Computed values

| Formula | Symmetry | Case | experimental value | Method | Remark | Result |
|---|---|---|---|---|---|---|
| rhombohedral Fe3GaO6 | No. 146 | biaxially strained by +0.5% in the (0001) plane | - | DFT (PBEsol) | - | largest local magnetic moment (spin contribution) 3.992 μ_B |
| cubic K2VNbO6 | No. 225 | - | - | DFT (LDA) | doubtful | average electron effective mass 0.35 mₑ |
| cubic NbNiSi | No. 216 | - | - | DFT (PBE) | - | B_0 176 GPa |
| CdI2-type HfSe2 | - | 1 GPa | HfSe2 (1T, P-3m1) at ambient pressure: smallest direct gap = 2.02 eV (reflectivity) | hybrid DFT (HSE06) | - | calculated min. direct gap 2.050 eV |
| tetragonal Ca2HfRuO6 | No. 123 | - | - | DFT (r2SCAN) | doubtful | magnetic moment per atom 0.20 μB/atom |
| orthorhombic Ge2SiN4 | No. 74 | biaxially strained by -3% in the (001) plane | - | DFT (PBE) | - | volume per atom 9.3 Å³ per atom |
| Mo2SSe3 | - | sheet, -1.5% biaxial strain in its plane | - | rSCAN | doubtful | E_vac − E_CBM 4.15 eV |
| rock-salt ZnO | No. 225 | biaxially strained by -0.8% in the (001) plane | unstrained ZnO (hexagonal): band gap = 3.3 eV (298 K, direct, approximate) | HSE06@PBE | - | calculated band gap 2.70 eV |